compound & space group & method & energy of formation [eV per atom] & expt. \\
\hline
Ag3Sn & Pmmn & LDA & -0.04 & formation enthalpy -0.0486 eV per atom (extrapolated from measurements at 327 to 427 K, at 298 K, by electromotive force measurements) \\
LaNi3Cu2 & P6/mmm & r2SCAN & -0.22 & formation enthalpy -128.3 kJ/mol (298 K) \\
ordered ZnSn$_{0.5}$Si$_{0.5}$As$_2$ & I$\bar{4}$ & r2SCAN & -0.26 & - \\
CoZr$_3$N & Cmcm & r2SCAN & -0.96 & - \\
RhZr$_3$ & I$\bar{4}$2m & r2SCAN & -0.44 & - \\
Al$_4$Hf$_3$C$_6$ & R$\bar{3}$m & r2SCAN & -0.61 & - \\
MnAg$_{24}$Sb$_7$O$_{32}$ & C2 & r2SCAN & -0.78 & - \\
BiAu$_3$Sr$_2$ & Imm2 & r2SCAN & -0.78 & - \\